LDA gives an ultrathin sheet of TiS2 (P-3m1, No. 164) (4L) a work function Φ of 6.09 eV.
PBE gives NaLiS (F-43m, No. 216) a unit-cell parameter a of 6.210 Å, a theoretical density of 1.720 g cm⁻³, a mean NN distance of 2.689 Å and a mean nearest-neighbour (NN) distance of sodium for a coordination number of 4 of 2.689 Å.
PBE predicts that P substituting for O (4-fold site) in hexagonal La2O3 (P-3m1) (5.56% P) has a net μ_spin per cell of 1 μB and a maximum local spin moment of 0.420 μB.
rev-vdW-DF2 predicts that the Sb_Se defect (next to 3 W) in WTaSe2Te2 (P3m1, No. 156) (1/8 substitution) has a unit-cell parameter a of 3.522 Å, a c lattice constant of 13.37 Å, a mean dopant–neighbour distance over the 3 closest atoms of 2.746 Å and an atomic volume change ΔΩ/Ω_0 of 0.520 %.
As measured, CsCdBr3 (P63/mmc) has a formation enthalpy of -743 kJ/mol, or -1.54 eV/atom (powder, 298.1 K, solution calorimetry). LDA predicts that CsCdBr3 (P63/mmc) (remark: doubtful: it includes the strain energy of another functional's geometry) has an enthalpy of formation of -1.51 eV/atom.
r²SCAN gives TiTaSi4(110) surface (F222, No. 22) (d_slab = 4.1 Å) a work function Φ of 4.04 eV.
LDA gives Al5PAs3Sb (Cm) a directional harmonic mean hole mass ⟨1/m_h*⟩⁻¹ of 0.342 m_0.
rev-vdW-DF2 gives a vanadium dopant on a W site in WMoSe2Te2 (P-6m2, No. 187) (1/4 substitution) a unit-cell parameter a of 3.411 Å, a c lattice constant of 13.49 Å, a mean dopant–neighbour distance over the 6 closest atoms of 2.524 Å and an atomic volume change ΔΩ/Ω_0 of -0.990 %.
PBEsol predicts that the Bi_Sb⁰ defect in a sheet of Bi4Sb2Te9 (supercell size: 30 atoms) has an ionization energy of 5.19 eV.
WC gives ScAlN2 (P3m1, No. 156) a calculated smallest direct gap of 3.229 eV.
PBEsol predicts that MgBi2TiO6(11-20) surface (R-3, No. 148) (d_slab = 11.3 Å) has an ionization energy of 5.72 eV.
PBEsol gives ScNbO4 (Pc, No. 7) a m_e* of 1.62 m_0.